First-principles data

At the PET-OMAD-S (machine-learned potential) level, ordered Mg0.25Cd0.25Zn0.5O (space group #156) (-0.5% biaxial strain parallel to (0001)) shows an average volume per atom of 12.8 A^3/atom.
According to DFT (PBE), TlReS4 (space group #141) has an average volume per atom of 31.5 A^3/atom.
According to PET-OMat-S (machine-learned potential), ordered GaP0.5As0.5 (space group #156) (P3m1 site ordering, fraction of unlike pairs = 17%) has an average volume per atom of 22.3 A^3/atom.
Experiment gives unstrained InN (P63mc) a volume of 15.39 Å³/atom (diffraction). According to DFT (LDA), rock-salt InN (+1.5% [001] uniaxial strain) has an average volume per atom of 12.2 A^3/atom.
According to DFT (PBE), ordered CsTa0.5Nb0.5O3 (space group #25) (-3.6% biaxial strain parallel to (001)) has an average volume per atom of 18.0 A^3/atom.
At the DFT (PBEsol) level, tetragonal perovskite SrTaNO2 (-2.4% biaxial strain parallel to (001)) shows an average volume per atom of 12.4 A^3/atom.
At the DFT (PBEsol) level, Ba3ZrTi2O9 (space group #25) (+1% [001] uniaxial strain) shows an average volume per atom of 13.5 A^3/atom.
At the DFT (PBEsol) level, PtNiSn (space group #194) (at a pressure of 10 GPa) shows an average volume per atom of 14.3 A^3/atom.
According to DFT (r2SCAN), ordered In0.5Ga0.5P0.75As0.25 (space group #160) (+3% [0001] uniaxial strain) has an average volume per atom of 24.0 A^3/atom.
According to DFT (PBEsol), CoNiGe2 (space group #26) has an average volume per atom of 13.0 A^3/atom.
Experiment gives unstrained Pd (Fm-3m) a volume of 14.71 Å³/atom (diffraction). At the DFT (PBE) level, dhcp Pd (+3% biaxial strain parallel to (0001)) shows an average volume per atom of 15.8 A^3/atom.
According to GFN1-xTB (tight binding), InGa2As3 (space group #119) has an average volume per atom of 24.5 A^3/atom.
At the DFT (PBEsol) level, Ba2HfRuO6 (space group #225) shows an average volume per atom of 13.3 A^3/atom.
According to PET-OMAD-S (machine-learned potential), ordered In0.75Ga0.25As (space group #215) has an average volume per atom of 26.8 A^3/atom.
At the DFT (PBEsol) level, Ti2NiCu (space group #123) shows an average volume per atom of 13.5 A^3/atom.
According to DFT (PBEsol), TaNb4N5 (space group C2/m) has an average volume per atom of 10.5 A^3/atom.
According to DFT (r2SCAN), GaAl4As5 (space group Cm) (-1% uniaxial strain along [001]) has an average volume per atom of 22.7 A^3/atom.
At the SevenNet-l3i5 (machine-learned potential) level, VNbO4 (space group #65) shows an average volume per atom of 11.6 A^3/atom.
According to DFT (PBEsol), LiCuGa2Se4 (space group I-4) has an average volume per atom of 22.4 A^3/atom.
At the rSCAN level, MnAu2 (space group I4/mmm) (+2.4% biaxial strain in the (001) plane) shows an average volume per atom of 17.1 A^3/atom.
At the PBE+U level, Sr2CoCr2O6 (space group #139) shows an average volume per atom of 12.9 A^3/atom.
Measurements on NiSc (Pm-3m) find a volume of 15.94 Å³/atom (diffraction). According to DFT (r2SCAN), NiSc (space group #221) has an average volume per atom of 15.7 A^3/atom.
In experiments on V2O5 (Pmmn) at ambient pressure, the volume is 12.65 Å³/atom (diffraction). According to DFT (PBE), V2O5 (space group #139) (at a pressure of 5 GPa) has an average volume per atom of 15.0 A^3/atom.
According to PBE+D3(BJ), HfSn3S8 (space group #115) (at a pressure of 4.5 GPa) has an average volume per atom of 20.7 A^3/atom.
At the DFT (r2SCAN) level, half-Heusler HfPtGe (space group #216) shows an average volume per atom of 19.2 A^3/atom.
According to PET-OMat-S (machine-learned potential), CrWB4 (space group #187) has an average volume per atom of 8.6 A^3/atom.
According to DFT (PBE), CrV2C2 (space group #127) has an average volume per atom of 9.1 A^3/atom.
Experiment gives unstrained LuTaO4 (P2/c) a volume of 11.92 Å³/atom (diffraction). According to LAK, M'-LuTaO4 (space group P2/c) (+3% biaxial strain in the (001) plane) has an average volume per atom of 12.8 A^3/atom.
At the EAM (force field) level, Fe2PtPdNi4 (space group #38) (-0.5% [001] uniaxial strain) shows an average volume per atom of 11.9 A^3/atom.
According to SevenNet-l3i5+D3(BJ) (machine-learned potential), LiBiSCl2 (space group #63) has an average volume per atom of 21.3 A^3/atom.
According to r²SCAN+D4, CsCaH3 (space group #221) (+2% biaxial strain parallel to (111)) has an average volume per atom of 19.9 A^3/atom.
Experimentally, unstrained SiO2 (P6222) has a volume of 13.23 Å³/atom (diffraction). At the PET-OMAD-S (machine-learned potential) level, SiO2 (space group P6222) (+2% biaxial strain in the (0001) plane) shows an average volume per atom of 14.1 A^3/atom.